Calculated properties

SOGGA predicts that cubic HfNi<sub>3</sub> in Pm-3m, no. 221 has a bulk modulus K of 205 GPa.
HSE06 hybrid DFT predicts that tetragonal CuGa<sub>2</sub>AsS<sub>2</sub> in I-4m2, no. 119 (+2% uniaxial strain along [100], other dimensions held) has a computed band gap E<sub>g</sub> of 0.99 eV.
GW (G0W0 from r2SCAN) predicts that trigonal MgZn<sub>2</sub>Se<sub>3</sub> in P31m, no. 157 (on the lattice of MgZn2S3) has a computed band gap E<sub>g</sub> of 3.74 eV.
r2SCAN+D3(BJ) predicts that orthorhombic ZrTi<sub>3</sub>N<sub>2</sub> in Imma, no. 74 (at 2 GPa) has a computed band gap E<sub>g</sub> of 0.00 eV.
r2SCAN meta-GGA gives H-phase Ti<sub>2</sub>AlC a ρ<sub>ph</sub>(300 K) in the ab plane of 8.393 μΩ cm, a phonon-limited electrical resistivity ρ<sub>c</sub> at room temperature of 32.82 μΩ cm, a total EPC strength λ of 0.161 and an electronic mean free path at room temperature of 15.65 nm. When Ti2AlC (P63/mmc) is measured, the resistivity is 23 μΩ cm (300 K) and the resistivity is 22.7 μΩ cm (ceramic).
DFT-LDA gives rhombohedral BaSr<sub>2</sub>Ga<sub>4</sub>O<sub>9</sub> in R32, no. 155 (remark: doubtful: it includes the strain energy of another functional's geometry) a heat of formation of -2.49 eV atom⁻¹.
r2SCAN meta-GGA gives rhombohedral Mo<sub>2</sub>Si<sub>3</sub>C<sub>5</sub> in R3m, no. 160 (+2% biaxial strain in the (0001) plane) a lowest Γ-point phonon frequency excluding acoustic modes (imaginary reported as negative) of 82.54 cm⁻¹.
r2SCAN meta-GGA predicts that rhombohedral BaAuZn<sub>2</sub> in R-3m, no. 166 has a ρλ perpendicular to the c-axis of 10.66 10⁻¹⁶ Ω m² and a (ρλ)_c of 27.05 10⁻¹⁶ Ω m².
r2SCAN meta-GGA gives orthorhombic Nb<sub>3</sub>CN<sub>2</sub> in Amm2, no. 38 an a-axis length of 2.925 Å, a b lattice parameter of 9.212 Å, a unit-cell edge length c of 5.220 Å, a D<sub>calc</sub> of 7.525 g/cm3, an average nearest-neighbour interatomic distance of 2.094 Å and an average bond length from N to its 5 closest atoms of 2.157 Å.
GGA-PBEsol gives monoclinic SrMoF<sub>6</sub> in C2/m, no. 12 (-0.75% biaxial strain in the (100) plane) an average volume per atom of 14.5 Å3/atom.
SCAN predicts that chalcopyrite MgSiN<sub>2</sub> has an average volume per atom of 10.5 Å3/atom.
GGA-PBEsol predicts that B8 MgTe (+3% biaxial strain in the (11-20) plane) has an average volume per atom of 26.8 Å3/atom. Measurements on unstrained MgTe (P63mc) find a volume of 32.42 Å³/atom (diffraction).
GGA-PBEsol gives orthorhombic Hf<sub>2</sub>ZrTiO<sub>8</sub> in Imm2, no. 44 (remark: without LO-TO splitting) a highest-frequency Γ mode without LO–TO splitting of 790 cm⁻¹.
r2SCAN meta-GGA gives monoclinic Cd<sub>2</sub>Zn<sub>2</sub>SeS<sub>3</sub> in C2, no. 5 a static dielectric constant of 9.3.
HSE06 hybrid DFT predicts that orthorhombic TiIrPtCo in Pmmm, no. 47 has a heat of formation of -0.60 eV atom⁻¹.
N12 predicts that hexagonal Ta<sub>2</sub>GaB in P6<sub>3</sub>/mmc, no. 194 has a density of states within about 0.2 eV of the Fermi energy of 0.219 states/eV per atom.
r2SCAN-L predicts that NaTlBa2Br6 in R3 has a heat of formation of -2.06 eV atom⁻¹.
r2SCAN meta-GGA predicts that Li3YSc2S3Te3 in P31m (+1.6% biaxial strain in the (10-10) plane) has a computed lowest direct bandgap of 1.734 eV.
PBEsol+SOC gives rhombohedral BaTiF<sub>6</sub> in R-3m, no. 166 (+2.4% uniaxial strain along [11-20], other dimensions held) a computed lowest direct bandgap of 4.682 eV.
SevenNet-0 (machine-learned potential) gives Tl2SiSe3 in P-1 (-1.6% biaxial strain in the (001) plane) (remark: without LO-TO splitting) a highest-frequency Γ mode without LO–TO splitting of 394 cm⁻¹.
PBEsol+DMFT predicts that NaLiNb2S4 in P-3m1 has a largest persistent d-electron local moment in the paramagnet of 0.042 Bohr magnetons and a largest instantaneous d-shell magnetic moment of 1.654 Bohr magnetons.
HSE06 hybrid DFT predicts that orthorhombic SnSi<sub>3</sub> in Pmmn, no. 59 (-0.75% biaxial strain in the (010) plane) (remark: without LO-TO splitting) has a highest-frequency Γ mode without LO–TO splitting of 510 cm⁻¹.
RS-DDH+SOC gives Lu2Sc3In2N7 in R3m a computed lowest direct bandgap of 2.129 eV.
HSEsol gives C54-TiSi<sub>2</sub> a density of states within about 0.2 eV of the Fermi energy of 0.279 states/eV per atom.